Computed values

| Crystal | Space group | System | Functional | Theoretical E<sub>gap</sub> [eV] | measured |
|---|---|---|---|---|---|
| GaAl<sub>2</sub>N<sub>3</sub> | Imm2 | at 12 GPa | GLLB-SC | 5.67 | GaAl2N3 (alloy, P63mc): band gap = 4.87 eV (film, optical transmittance and reflectance) |